DFT results

K5AuPSb in P63mc was studied in HSE06@PBE, where its calculated smallest direct gap equals 1.421 eV.
TaVN2 in P4/mmm (at 10 GPa) was studied in DFT-LDA, where its mean density of states in a window of roughly ±0.2 eV centred on EF equals 0.705 states/eV per atom and its average Fermi velocity equals 5.043 10⁵ m/s.
Within optB88-vdW, 3R-GaSe (under biaxial strain of +1% in the (0001) plane) is found to have a V/N of 26.3 A^3/atom. As measured, unstrained GaSe (P63/mmc) has a volume of 24.24 Å³/atom (diffraction).
TiSnS4 in Imma (+1% uniaxial strain along [100]) was studied in GGA-PBE, where its maximum first-shell Ti–neighbour separation r_max equals 2.492 Å and its average lateral strain equals -0.213 %.
Within HSE, SrSnN2 in P4/nmm is found to have a calculated Eg of 1.50 eV.
Within HSE, ordered Zn0.25Cd0.75O in P-43m is found to have a calculated smallest direct gap of 1.196 eV. In the lab, Zn0.25Cd0.75O (alloy, Fm-3m) shows an optical gap of 2.8 eV.
β-ZrNCl (under biaxial strain of -1.5% in the (0001) plane) was studied in DFT-LDA, where its directional harmonic mean hole mass ⟨1/mh*⟩⁻¹ equals 0.796 mₑ, its strain-induced change in total energy equals 6.335 meV atom⁻¹ and its mean in-plane stress (negative in compression) equals -4.131 GPa.
Within HSE06@PBE, t-ZrO2 is found to have a calculated smallest direct gap of 6.224 eV. Measurements on ZrO2 (tetragonal, P42/nmc) find a smallest direct gap of 5.87 eV (film, nanostructure, 5 nm layers in Al2O3 nanolaminate, Al2O3 absorption subtracted, optical transmission and reflection).
A 2D sheet of NbWTe4 (in-plane εxx = εyy = +2%) was studied in PET-OMat-S (machine-learned potential) (remark: without LO-TO splitting), where its maximum zone-center phonon frequency (no LO-TO splitting) equals 249 cm-1.
Ta2O5 in I4/mmm was studied in LAK (remark: doubtful: it includes the strain energy of another functional's geometry), where its heat of formation equals -3.05 eV per atom. When Ta2O5 (phase not stated) is measured, the formation enthalpy is -2047 kJ/mol (298 K).
CaLiNiP2 in I-4m2 was studied in GGA-PBEsol, where its V/N equals 14.5 A^3/atom.
La8N4S3Se3 in Pm was studied in MACE-MPA-0 (machine-learned potential), where its V/N equals 25.7 A^3/atom.
Within GGA-PBEsol, cubic perovskite BaRuO3 (uniaxial strain ∥ [111]: +1%) is found to have a V/N of 12.6 A^3/atom. Experimentally, unstrained BaRuO3 (R-3m) has a volume of 13.78 Å³/atom (diffraction).
beta-MoGe2 (under biaxial strain of +1% in the (001) plane) was studied in GGA-PBE, where its V/N equals 15.6 A^3/atom. As measured, unstrained MoGe2 (Pnma) has a volume of 15.65 Å³/atom (diffraction).
MgCd2Zn3O6 in Cm was studied in MACE-MPA-0 (machine-learned potential) (remark: without LO-TO splitting), where its maximum zone-center phonon frequency (no LO-TO splitting) equals 511 cm-1.
CsKNb2O6 in P4/mmm was studied in GGA-PBEsol, where its arithmetic mean of the Voigt and Reuss shear moduli equals 117.7 GPa, its E_VRH equals 291.2 GPa, its stiffness matrix element C11 equals 339.8 GPa, its stiffness matrix element C12 equals 129.8 GPa and its stiffness matrix element C13 equals 85.91 GPa.